Calculated properties

crystal	symmetry	case	method	computed band gap [eV]	lab value
cubic boron phosphide	-	-	revPBE	1.24	band gap = 2.0 eV (300 K)
BN	P-6m2	-	PBE0	6.45	optical gap = 6.04 eV (deep-UV cryogenic micro-photoluminescence of the exciton)
zinc-blende GaAs	F-43m	at 4 GPa	GW (G0W0 from PBE)	1.46	GaAs (zincblende, F-43m) at ambient pressure: band gap = 1.43 eV
NiHfGe	F-43m	-	WC	0.60	-